{"compound": "CaB₂O₄", "space_group": "Aea2, orthorhombic", "expt.": "CaB2O4 (Pbcn): formation enthalpy = -2077 kJ/mol (298 K)", "method": "PBE", "E_form [eV/atom]": -2.70}
{"compound": "Er₂Ir₅B₂", "space_group": "R3̄m, rhombohedral", "method": "PBE", "B0 [GPa]": 221}
{"compound": "NaAg₂LuF₈", "space_group": "I422, tetragonal", "method": "r2SCAN", "calculated band gap [eV]": 1.40}
{"compound": "cubic Rb₂GeF₆", "space_group": "Fm3̄m, cubic", "method": "HSE06", "calculated minimum direct band gap [eV]": 8.64, "calculated density [g cm⁻³]": 3.64, "energy relative to the most stable decomposition products [meV atom⁻¹]": -66}
{"compound": "NiZn2Ga2", "space_group": "Fmmm", "method": "r2SCAN", "calculated density [g cm⁻³]": 6.62, "cohesive energy [eV/atom]": 2.74, "total density of states (TDOS) at EF [per eV per atom]": 0.48}
{"compound": "MoFeSi", "space_group": "Cmcm", "method": "PBE", "site magnetic moment (max.) [Bohr magnetons]": 1.20, "μ0M [T]": 0.38, "Fermi-level spin polarization magnitude [%]": 30, "energy by which FM order is favored over the best competing order [meV per magnetic atom]": 3}
{"compound": "BaEr₂NiO₅", "space_group": "Immm, orthorhombic", "expt.": "ordered moment = 7.9 μB (for Er, 4 K, neutron powder diffraction)", "method": "r²SCAN+U", "remark": "4f moments left out", "site magnetic moment (max.) [Bohr magnetons]": 1.60, "μ0M [T]": 0.00, "energy by which FM order is favored over the best competing order [meV per magnetic atom]": -60}
{"compound": "In2ZrCl6", "space_group": "Fm-3m", "method": "HSE06", "calculated minimum direct band gap [eV]": 3.86}